Simulation summary

WReCo2P2 (tungsten rhenium cobalt phosphide) in Pmn2_1, (112) surface plane by DFT-r2SCAN → specific surface energy 2.04 J m⁻²
Pt6CuTe (platinum copper telluride) in Fm-3m, (311) surface plane by r²SCAN+rVV10 → specific surface energy 1.20 J m⁻²
silver tantalate in Pnma by DFT-r2SCAN → formation energy from the elements -2.24 eV per atom
CrTi4N5 (chromium titanium nitride) in C2/m by DFT-r2SCAN → theoretical density 5.56 g/cc, energy above the lowest-energy combination of other phases 27 meV/atom, cohesive energy 6.32 eV per atom, density of states at the Fermi level 0.36 per eV per atom
KNi3Si6 (potassium nickel silicide) in P-3m1, (0001) surface plane, nonmagnetic calculation by r²SCAN+rVV10 → specific surface energy 0.67 J m⁻²
intermetallic La2CoCu2 in Cmcm by DFT-PBEsol → cell volume per atom 20.3 A^3/atom
Fe5O8 (iron oxide) in P2_1/c by r²SCAN+U → highest magnetic moment on any atom 3.86 Bohr magnetons, magnetization 0.00 T, E(lowest non-FM order) − E(FM) -189.1 meV per magnetic atom
GeHf2O8Si in I-4m2 by DFT-r2SCAN → ε_∞ (r2SCAN) 3.84
zinc iodate in Pa-3 by DFT-r2SCAN → calculated band-gap energy 3.78 eV; vs expt.: Zn(IO3)2 (P21): optical gap 3.9 eV (at room temperature, by optical absorption)
Ge2O4Ti in P4_2/mbc by DFT-r2SCAN → average surface energy of the equilibrium crystal shape 0.41 J m⁻², dominant facet family's share of the equilibrium crystal shape (ECS) area 56 %, flatness of the equilibrium crystal shape 1, degree of elongation of the equilibrium particle shape 2.47, sphericity of the Wulff shape 0.84, formation energy ΔE_f for a 5 nm crystallite -2.065 eV per atom
Gd3ScO6 in Cmc21 by DFT-r2SCAN → formation energy from the elements -3.71 eV per atom
AgCuSe in Cmcm by DFT-HSE06 → calculated lowest direct bandgap 0.68 eV, calculated band gap including spin-orbit coupling 0.68 eV
Mg4V4SiP15O48 in P1 by r²SCAN+U (remark: the magnetic order is undecided) → highest magnetic moment on any atom 2.18 Bohr magnetons, magnetization 0.15 T, modulus of the electron spin polarization P(E_F) 100 %, E(lowest non-FM order) − E(FM) 0.0 meV per magnetic atom
LaIr3O6 (lanthanum iridium oxide) in C2/m by DFT-r2SCAN → calculated band-gap energy 2.05 eV
intermetallic Th3Mn in Cmcm by DFT-r2SCAN → highest magnetic moment on any atom 3.65 Bohr magnetons, magnetization 0.00 T, modulus of the electron spin polarization P(E_F) 0.00 %, E(lowest non-FM order) − E(FM) -9 meV per magnetic atom
strontium peroxide(001) surface in I4/mmm by r²SCAN+rVV10 → semilocal electron affinity χ = E_vac − E_C 1.66 eV, semilocal ionisation potential IP = E_vac − E_V 5.08 eV